First-principles data

crystal  space group  method  volume [Å³ per atom]  experimental value
Th(TeO3)2  P21/c  r²SCAN  16.3  -
magnesite (MgCO3)  R-3c  r²SCAN  9.3  volume = 9.31 Å³/atom (297 K, diffraction)
Na2PbI4  I4/mmm  r2SCAN+rVV10  37.5  -
BaMnSi2O6  I4/m  r2SCAN+U  14.6  -
BeThO3  R3m  r²SCAN  11.4  -
CsHgP  P63/mmc  r2SCAN+rVV10  31.8  -
defect chalcopyrite HgGa2Te4  I-4  r²SCAN  32.7  -
Cd4Br3Cl5  Pm  HSEsol  28.5  -
V2Be2SiB  Cmcm  r²SCAN  9.6  -
NaFe2S3  P21/m  r²SCAN  22.5  -
Tl5Te2Br  I4/mcm  GGA-PBE  35.5  -
Li2BiFe3O8  P4332  r2SCAN+U  11.4  -
LiScFe2Ge2  Pmn21  r²SCAN  16.0  -
VNBr2  Imm2  r2SCAN+rVV10  21.4  -
RaOs2O6  P4/m  r²SCAN  13.1  -
Lu2S3  Pnma  GGA-PBE  24.8  -